First-principles data

At the r2SCAN+rVV10 level, PbTe₂₃S₁₂O₈₄ in P1 shows a volume per atom of 14.3 Å3/atom.

According to r2SCAN, ScAlO3 in R-3 has a volume per atom of 10.0 Å3/atom. Measurements on ScAlO3 (Pnma) find a volume of 9.30 Å³/atom (293 K, diffraction).

According to r2SCAN, Ni₄PtB₃ in I4/mcm has a volume per atom of 9.3 Å3/atom.

At the r2SCAN+rVV10 level, Rb₆Na₄Cu₂BiSb₃ in R3̄m shows a volume per atom of 32.8 Å3/atom.